LaSc2AlO6 (space group #155) / DFT (PBE) / calculated smallest valence-to-conduction band gap at the same k-point 3.658 eV
zinc-blende TiC (space group F-43m) / DFT (r2SCAN) / calculated smallest valence-to-conduction band gap at the same k-point 0.699 eV
tetragonal hafnium oxide / PBE0 / calculated smallest valence-to-conduction band gap at the same k-point 7.202 eV [experiment: HfO2 (phase not stated): smallest direct gap 5.9 eV]
In3GaP4 (space group #156), +2% uniaxial strain along [1-100], other dimensions held / LAK / calculated smallest valence-to-conduction band gap at the same k-point 1.007 eV [experiment: In0.75Ga0.25P (P63mc): band gap 1.6 eV (nanostructure, 10 K, photoluminescence assigned to band-to-band emission)]